First-principles data

[PBEsol] (11-20) wurtzite aluminum antimonide surface, 8.7 Å film: average nearest-neighbor distance = 2.647 angstrom, geometric slab thickness excluding atomic radii = 7.036 angstrom, closest atom–atom distance = 2.628 angstrom
[SevenNet-l3i5 (machine-learned potential)] CdCuGe (Ima2), Bi replacing Ge, 1 in 8: ΔE_sub = 0.07 eV
[PET-MAD-S 1.6 (machine-learned potential)] (111) Cu3Au-type PtCu3 surface, 4.3 Å film: surface formation energy = 1.69 J/m²
[PBEsol] In2AlSb2As (P3m1), neutral In-on-Sb antisite (next to 3 Al and 1 In), 24-atom cell, from the pure elements: defect formation enthalpy ΔH_f = 1.67 eV
[r2SCAN] NaCl-type tin telluride: polycrystalline shear modulus in the Voigt-Reuss-Hill approximation = 30.73 GPa, E_VRH = 74.82 GPa, elastic stiffness coefficient c11 = 126.5 GPa, elastic stiffness coefficient c12 = 2.90 GPa, elastic stiffness coefficient c44 = 18.46 GPa, Voigt-Reuss-Hill Poisson ratio ν_VRH = 0.217; vs expt.: shear modulus = 20.8 GPa (isotropic average of measured elastic constants), Young's modulus = 51.2 GPa (ultrasonic pulse echo), C11 = 109.3 GPa (298 K), C12 = 7.5 GPa (298 K), C44 = 9.69 GPa (298 K), Poisson's ratio = 0.267 (isotropic average of measured elastic constants)
[PBE+D3(BJ)] 1T-PtSe2 (P-3m1), sheet, 2 layers: electron affinity (EA) = 4.56 eV
[GFN1-xTB (tight binding)] Al4As3P (P-43m): longitudinal wave speed c_L in a polycrystal = 5.581 km s⁻¹, transverse elastic wave velocity in the polycrystal = 2.949 km s⁻¹, Debye characteristic temperature from elastic data = 352.7 K
[LAK] ordered MgSe0.25Te0.75 (P-4m2), Cl replacing Se, 1 in 4 (remark: doubtful: it includes the strain energy of another functional's geometry): ΔE_sub = 1.43 eV
[PET-OMAD-S (machine-learned potential)] Hf2Ta3 (C2/m): bulk modulus B_0 = 130 GPa
[PBEsol] (100) BaRh2AsP surface (I4mm), 5.9 Å film: WF = 3.95 eV
[r2SCAN] (11-20) Ge2SiC surface (P3m1), 8.7 Å film (remark: doubtful: it includes the strain energy of another functional's geometry): surface formation energy = 0.39 J/m²
[WC] ZnSe (I-4m2), In substituting for Zn, under -1% of biaxial strain in the (001) plane, 6.25% In: total magnetization of the cell = 0.923 μB, maximum spin magnetic moment on a single atom = 0.134 μB